tetragonal Zn4SSe2Te (space group I-4), under uniaxial strain of +2.25% in the [100] direction, other dimensions fixed | PBE | energy relative to the unstrained structure 2.643 meV/atom | uniaxial stress (tension positive) 1.716 GPa
TaNbMoP3 (space group P3m1) | PBEsol | ρλ figure of merit for c-axis transport 22.12 10⁻¹⁶ Ω m²
rock-salt BaS (space group Fm-3m), +1.5% biaxial strain parallel to (001), zero out-of-plane strain | HSE06@PBE | calculated band gap E_g 3.06 eV [measured: unstrained BaS (Fm-3m): band gap = 3.81 eV (an indirect gap, at an unstated temperature)]
AgGaSeTe (space group R3m) | optB88-vdW | DOS within ~0.2 eV of E_F 0.727 states/eV per atom | mean Fermi velocity ⟨v_F⟩ 4.337 10⁵ m/s
tetragonal Ba2MnMoSe6 (space group I4/m) | PBEsol (remark: not the ground state; doubtful: the average over energy may be far from the value at the Fermi level itself, and can even change the other way) | DOS within ~0.2 eV of E_F 0.463 states/eV per atom
hexagonal Mg2Ni (space group P6222), +1% biaxial strain in the (11-20) plane | EAM (force field) (remark: doubtful: it relaxed to a cell whose proportions differ from the given one's by over 8%) | energy relative to the unstrained structure 0.882 meV/atom | mean biaxial stress (tension positive) 0.711 GPa
α-MnTe, ε_biax = -1% in the (0001) plane | PBEsol (remark: doubtful) | DOS within ~0.2 eV of E_F 0.191 states/eV per atom
cubic K2MnF6 (space group Fm-3m) | PBE0 | calculated band gap E_g 6.39 eV